DFT results

compound & space group & case & theory & remark & result & measured \\
\hline
alpha-ZrNCl & Pmmn & sheet, 2 layers & TM & - & ionization energy 6.5 eV & - \\
hexagonal Sc$_2$NS & P6$_3$/mmc, #194 & - & DFT (PBEsol) & - & DOS near E$_F$ (about ±0.4 eV) 0.353 states/eV per atom & - \\
tetragonal CoPt$_4$Ni(110) surface & P4/mmm, #123 & d$_{slab}$ = 3.8 Å & EAM (force field) & - & surface formation energy 2.6 J m-2 & - \\
monoclinic CaMgLa$_4$Se$_6$ & P2/m, #10 & - & MS-PBEl & - & formation energy -1.9 eV per atom & - \\
trigonal InSb$_2$Se$_3$ & P$\bar{3}$m1, #164 & - & MS1 & - & theoretical energy gap between occupied and unoccupied states 0.000 eV & - \\
monoclinic Sr$_2$Pd$_2$Bi$_3$(100) surface & C2/m, #12 & d$_{slab}$ = 10.6 Å & r2SCAN meta-GGA & - & DOS near E$_F$ (about ±0.2 eV) 0.254 states/eV per atom & - \\
tetragonal MgBi$_2$O$_6$ & P4$_2$/mnm, #136 & substitutional Mo impurity at the Mg site (Mo$_{\mathrm{Mg}}$), 1/4 substitution & HSE06 hybrid DFT & doubtful: it includes the strain energy of another functional's geometry & substitutional energy 0.3 eV & - \\
Ga2MnWO8 & Cmmm & Sn substituting for Ga, 1 in 8 & HSE06 hybrid DFT & - & theoretical maximum bandgap in the neighbourhood of the Fermi energy 1.397 eV; theoretical energy gap between occupied and unoccupied states 0.000 eV; total magnetization of the cell 13 μB; largest atomic spin magnetic moment 2.929 μB & - \\
tetragonal MoFe$_2$Pt$_3$ & P4/mmm, #123 & - & DFT (PBEsol) & - & bulk elastic modulus 249 GPa & - \\
ramsdellite TiO$_2$(100) surface & Pnma, #62 & d$_{slab}$ = 18.8 Å & DFT (PBEsol) & - & surface formation energy 0.6 J m-2 & TiO2 (rutile, P42/mnm): mean surface energy 2.2 J/m² (calorimetry) \\
orthorhombic GeSiCSn & Pmm2, #25 & - & r2SCAN meta-GGA & - & mean atomic volume 18 Å3/atom & - \\
ScZn2 & P63/mmc & (10-10) surface, 9.0 Å film & r²SCAN+rVV10 & - & work function Φ 3.5 eV & - \\
YScAuAg & F-43m & - & mBEEF & doubtful: it includes the strain energy of another functional's geometry & formation energy -0.7 eV per atom & - \\
monoclinic Ta$_2$WMo$_6$ & C2/m, #12 & - & r²SCAN-L & - & theoretical bandgap 0.0 eV & - \\
monoclinic MgCd$_2$Se$_3$ & Cm, #8 & substitutional As impurity at the Se site (As$_{\mathrm{Se}}$) (site 2 of 6), 1/12 substitution & PBEsol+D3 & doubtful: it includes the strain energy of another functional's geometry & substitutional energy 2.2 eV & - \\
Ca2CuO3 & Immm & Bi substituting for Ca, 1 in 10 & AM05 & - & DOS near E$_F$ (about ±0.4 eV) 0.184 states/eV per atom & - \\
trigonal Ag$_5$Pb$_2$O$_6$ & P$\bar{3}$1m, #162 & substitutional Bi impurity at the Ag site (Bi$_{\mathrm{Ag}}$) (3-fold site), 1/10 substitution & DFT (PBEsol) & - & substitutional energy -0.7 eV & - \\
TiSe2 & Fd-3m & - & r2SCAN meta-GGA & - & mean atomic volume 23 Å3/atom & TiSe2 (P-3m1): volume 21.80 Å³/atom (diffraction) \\
tetragonal Ti$_2$Bi(100) surface & I4/mmm, #139 & d$_{slab}$ = 10.2 Å & r2SCAN meta-GGA & - & DOS near E$_F$ (about ±0.2 eV) 1.401 states/eV per atom & - \\
orthorhombic InSn$_2$Br$_5$ & Fmmm, #69 & substitutional Zn impurity at the In site (Zn$_{\mathrm{In}}$), 1/4 substitution & DFT (PBEsol) & - & largest atomic spin magnetic moment 0.362 μB & - \\
ScOBr & - & two-dimensional structure & HSE12 & - & CBM depth below vacuum 3.0 eV & - \\
orthorhombic Sc$_3$Te$_4$ & Cmmm, #65 & neutral Te antisite on the Sc site (Te$_{\mathrm{Sc}}$) (site 2 of 2), supercell size: 28 atoms & r2SCAN meta-GGA & - & DOS near E$_F$ (about ±0.4 eV) 0.240 states/eV per atom & - \\
hexagonal NaSrBi & P$\bar{6}$2m, #189 & - & r2SCAN meta-GGA & - & formation energy -0.9 eV per atom & - \\
rhombohedral SrCa$_2$MgAu$_4$ & R$\bar{3}$m, #166 & substitutional In impurity at the Mg site (In$_{\mathrm{Mg}}$), 1/4 substitution & r²SCAN+SOC & - & DOS near E$_F$ (about ±0.4 eV) 0.456 states/eV per atom & - \\
PtNb2S6 & C2/m & - & rev-vdW-DF2 & - & formation energy -1.0 eV per atom & - \\
orthorhombic FrCuO$_2$ & Cmcm, #63 & - & r2SCAN meta-GGA & doubtful & electron effective mass m* 1.64 mₑ & - \\
monoclinic Ti$_3$Se$_4$(110) surface & C2/m, #12 & d$_{slab}$ = 10.0 Å & HSE06 hybrid DFT & - & work function Φ 4.5 eV & - \\
CsCl-type RhIn & Pm-3m & Ti substituting for Rh, 1 in 16 & HSE06 hybrid DFT & doubtful & substitutional energy 1.4 eV & - \\
cubic MgRhSb & F$\bar{4}$3m, #216 & substitutional Sn impurity at the Mg site (Sn$_{\mathrm{Mg}}$), 1/8 substitution & HSE06 hybrid DFT & - & substitutional energy 0.1 eV & - \\
monoclinic Cu$_2$MgTiSTe$_3$ & Cm, #8 & - & B1WC & - & theoretical bandgap 1.3 eV & - \\
trigonal ordered Hf$_{0.5}$Zr$_{0.5}$Se$_{1.5}$Te$_{0.5}$ & P$\bar{3}$m1, #164 & neutral Se monovacancy (V$_{\mathrm{Se}}$) (site 1 of 3), pure-element reservoirs, 36-atom supercell & rev-vdW-DF2 & doubtful: it includes the strain energy of another functional's geometry & ΔE$_f$ 3.9 eV & - \\
monoclinic SrCuBiSe$_3$(010) surface & P2$_1$/m, #11 & d$_{slab}$ = 8.2 Å & BEEF-vdW & - & CBM depth below vacuum 3.6 eV & - \\